## NbMoSe₂Te₂ (P6̄m2, hexagonal), Ta_{Nb}, 1/4 substitution
r2SCAN meta-GGA results
remark: doubtful: it includes the strain energy of another functional's geometry
substitutional energy: 0.10 eV

## indium aluminum nitride In₂AlN₃ (P3m1, trigonal)
HSE06 hybrid DFT results
calculated largest Eg near the Fermi energy: 1.310 eV
calculated gap between the highest occupied and lowest unoccupied levels: 1.310 eV

## Sn₂SiGeSe₆S₂, 2D sheet
DFT-LDA results
E_vac − E_CBM: 5.86 eV

## lithium tantalum niobium oxide Li₂TaNbO₆ (R3̄, rhombohedral), (112̄0) slab, 7.8 Å thick film
GGA-PBE results
E_vac − E_CBM: 4.20 eV

## titanium niobium aluminum carbide Ti₃NbAl₂C₂ (P3m1, trigonal), (112̄0) slab, 6.1 Å thick film
GGA-PBE results
work function Φ: 3.32 eV

## SnSi₂Ge₃ (P3m1, trigonal), In_{Sn}, 1/4 substitution
DFT-LDA results
electronic DOS in a window of about ±0.4 eV centered on the Fermi energy: 0.104 states/eV per atom

## D022 NbAl₃, Hf_{Nb}, 1/9 substitution
DFT-LDA results
substitutional energy: 0.24 eV

## magnesium zinc oxide Mg₅ZnO₆ (C2/m, monoclinic)
MACE-MPA-0 (machine-learned potential) results
E_form: -2.60 eV atom⁻¹

## NbOI₂ (C2, monoclinic), 2D sheet, thickness of 2 layers
HSE06@PBE results
calculated lowest direct band-gap energy E_dir: 1.748 eV

## hafnium nickel silicide HfNi₂Si₂ (I4/mmm, tetragonal), (100) slab, 3.7 Å thick film
GGA-PBEsol results
work function Φ: 4.48 eV

## indium chloride InCl (Cmcm, orthorhombic), (001) slab, 6.8 Å thick film
GGA-PBE results
surface energy γ: 0.12 J m⁻²

## tin zinc oxide Sn₃ZnO₄ (Pmm2, orthorhombic)
PBE+D3(BJ) results
calculated E_gap: 0.56 eV

## SrHg (Pm-3m)
r2SCAN meta-GGA results
cell parameter a: 3.966 angstrom
measured: a = 3.946 Å (Guinier powder X-ray diffraction)

## Ti₂CN (R3̄m, rhombohedral), (112̄0) slab, 4.5 Å thick film
PET-OMAD-S (machine-learned potential) results
surface energy γ: 3.69 J m⁻²

## AuCuSnBi intermetallic (P3m1, trigonal), Sb_{Sn}, 1/9 substitution
GGA-PBE results
cell parameter a: 4.448 angstrom
lattice constant c: 5.358 angstrom
avg. dopant–NN distance (6 neighbors): 2.872 angstrom
relative change in mean atomic volume: 0.043 %

## NbMo₂ intermetallic, (101̄0)-oriented slab, approx. thickness: 12 Å, orientation: {211} (parent cubic basis)
r2SCAN meta-GGA results
work function Φ: 3.94 eV

## SrPdZnSi2 (I-4m2), In substituting for Zn, 1 in 5
GGA-PBE results
electronic DOS in a window of about ±0.4 eV centered on the Fermi energy: 0.314 states/eV per atom

## YScN2 (P4/mmm)
HSE03 results
calculated E_gap: 0.75 eV

## niobium molybdenum sulfide NbMoS₄ (Pmma, orthorhombic), V_{Nb}×, cell size N_atoms = 24
PBE+D3(BJ) results
electronic DOS in a window of about ±0.4 eV centered on the Fermi energy: 0.568 states/eV per atom

## gadolinium yttrium bromide GdYBr₆ (C2, monoclinic), 2D sheet, 1 monolayer
PBE+D3(BJ) results
mean nearest-neighbour (NN) spacing: 2.804 angstrom
thickness between the outermost atoms: 3.220 angstrom
cell parameter a: 7.125 angstrom

## Hf2ZrSe6 (P-3m1), neutral Se vacancy (site 3 of 3), 36-atom cell, from the pure elements
PBE+D3(BJ) results
ΔEf: 3.80 eV

## rock-salt ZnO (Fm-3m), (110) surface, 7.5 Å film
PET-MAD-S 1.6 (machine-learned potential) results
surface energy γ: 1.81 J m⁻²

## Ga₅PAs₂Sb₂ (Cm, monoclinic), As_{Sb}× (site 1 of 2), cell size N_atoms = 30
GGA-PBEsol results
average displacement of first-nearest-neighbor atoms away from the defect site: -0.142 angstrom
largest host-atom relaxation distance: 0.148 angstrom

## Ge₂Bi₃SbTe₈ (Pm, monoclinic)
DFT-LDA results
me*: 0.12 m₀

## indium scandium oxide InScO₃ (R3c, rhombohedral)
GGA-PBEsol results
bulk modulus B: 175 GPa

## magnesium arsenide Mg₃As₂ (Pn3̄m, cubic)
GGA-PBEsol results
calculated E_gap: 0.60 eV
measured: Mg3As2 (cubic, Ia-3): band gap = 2.6 eV

## Sn4Si3Ge (Cm)
GFN1-xTB (tight binding) results
longitudinal sound velocity vl (polycrystalline): 4.283 km/s
S-wave velocity of the polycrystalline material: 2.056 km/s
Debye temperature ΘD from the average sound velocity: 228.2 K

## Pb2SnSe3 (Immm), (100) surface, 8.5 Å film
HSE06 hybrid DFT results
E_vac − E_CBM: 3.37 eV

## IrSbS (Pmn2₁, orthorhombic), (100) slab, 3.8 Å thick film
DFT-LDA results
E_vac − E_CBM: 4.68 eV

## Zn₂SiO₄ phase II
GGA-PBE results
calculated largest Eg near the Fermi energy: 2.857 eV
calculated gap between the highest occupied and lowest unoccupied levels: 2.857 eV
measured: Zn2SiO4 (willemite, R-3): band gap = 5.4 eV

## Pt
rev-vdW-DF2 results
bulk modulus B: 271 GPa
measured: bulk modulus = 277 GPa (298 K)

## ordered Cd₀.₅Hg₀.₅Te, (112̄0)-oriented slab, ~7 Å thick ({110} of the parent cubic lattice), outermost Te replaced by Se
HSE06@PBE results
calculated E_gap: 1.32 eV